Simulation summary

| formula | symmetry | case | functional | remark | result | expt. |
|---|---|---|---|---|---|---|
| SiSn | No. 160 | Sb_Sn center (next to 4 Sn), 1 of 16 replaced | GGA-PBEsol | - | ΔE_sub 0.24 eV | - |
| (11-20) LaLuO3 surface | No. 156 | 3.8-Å-thick slab | HSE06@PBE | - | electron affinity 1.36 eV | - |
| CdO | - | thin film exposing the (110) face, approximately 14 Å thick | HSE06@PBE | - | ionization energy 6.81 eV | - |
| PdF2-type F2Mg | - | S_F center, 1 of 16 replaced | HSE06@PBE | - | calculated largest energy gap near the Fermi level 3.593 eV; calculated energy gap between occupied and unoccupied states 2.751 eV; total spin magnetic moment of the cell 1 μB; highest spin magnetic moment among all atomic sites 0.436 μB | undoped F2Mg (P42/mnm): band gap = 12.2 eV |
| SnSSe | P3m1 | Sb substituting for Se, under -1.2% of biaxial strain in the (0001) plane, 1 in 9 | LDA | - | calculated energy gap between occupied and unoccupied states 0.000 eV | - |
| WS2 | P63/mmc | sheet, 1 layer | r²SCAN | - | ionization energy 5.86 eV | WS2 (R3m): ionisation energy = 5.74 eV (film, 1 layer) |
| N2O2WZr | No. 7 | - | GGA-PBE | without LO-TO splitting | highest phonon wavenumber at q = 0 (without LO–TO splitting) 820 cm⁻¹ | - |
| MoFeAl | I4mm | - | GGA-PBEsol | - | θD from elastic constants 544.6 K | - |
| skippenite (Bi2Se2Te) | R-3m | sheet, 1 layer | HSE06@PBE | - | electron affinity 4.55 eV | - |
| (1 0 0) monoclinic Li2O4S surface | - | 8.1-Å-thick slab | r²SCAN | - | average nearest-neighbor distance 1.599 Å; height difference between the highest and lowest nuclei in the film 6.419 Å; smallest interatomic separation 1.465 Å | - |
| MnZnTe2 | R3m | (11-20) surface, 4.3 Å film | GGA-PBE | not the ground state | highest spin magnetic moment among all atomic sites 4.548 μB | - |
| AsLu2O8Ta | No. 8 | - | MACE-MPA-0 (machine-learned potential) | - | V/N 12.1 Å³/atom | - |
| BaAg2TiS4 | I222 | neutral Ti-on-Ag antisite, 32-atom cell | r²SCAN | - | calculated largest energy gap near the Fermi level 0.393 eV; calculated energy gap between occupied and unoccupied states 0.278 eV | - |
| (11-20) SSeZn2 surface | No. 156 | 3.9-Å-thick slab | r²SCAN | - | electron affinity 3.06 eV | - |
| Ni3PdSi4 | No. 6 | - | GGA-PBE | - | average DOS within approximately ±0.4 eV of the Fermi level 0.284 states/eV per atom | - |
| Ir3Ru | No. 44 | - | GGA-PBEsol | - | V/N 13.9 Å³/atom | - |
| zinc-blende AlSb | - | - | RPBE+D3 | - | calculated Eg 1.33 eV | band gap = 1.6 eV (sphalerite, 298 K) |
| O2Zr | No. 68 | N_O center, -3.6% equibiaxial strain parallel to (110), N doping level 6.25% | AM05 | - | total spin magnetic moment of the cell 1 μB; highest spin magnetic moment among all atomic sites 0.423 μB | - |
| WMoS2Se2 | P3m1 | Te substituting for S (next to 3 Mo), 1 in 8 | PBE+D3(BJ) | - | cell length a 3.231 Å; lattice constant c 12.66 Å; mean dopant–neighbour distance over the 3 closest atoms 2.695 Å; relative variation of the volume per atom 2.889 % | - |
| defect chalcopyrite CdIn2Se4 | - | - | GGA-PBE | - | G_VRH 13.87 GPa; modulus of elasticity (Hill average) 34.98 GPa; C11 34.31 GPa; C12 18.02 GPa; C13 19.49 GPa; C33 37.46 GPa | - |
| AuBe | No. 198 | - | PBE+D4 | doubtful | average DOS within approximately ±0.4 eV of the Fermi level 0.211 states/eV per atom | - |
| LaRhGe3 | I4mm | Sb substituting for Ge (5-fold site), 16.7% Sb | r²SCAN | - | average DOS within approximately ±0.4 eV of the Fermi level 0.315 states/eV per atom | - |
| NiB | Cmcm | (001) surface, 4.5 Å film | GGA-PBE | doubtful: it includes the strain energy of another functional's geometry | specific surface energy 2.59 J/m² | - |
| (10-10) L11 CuNi surface | - | 5.0-Å-thick slab | LDA | - | average DOS within approximately ±0.2 eV of the Fermi level 1.308 states/eV per atom | - |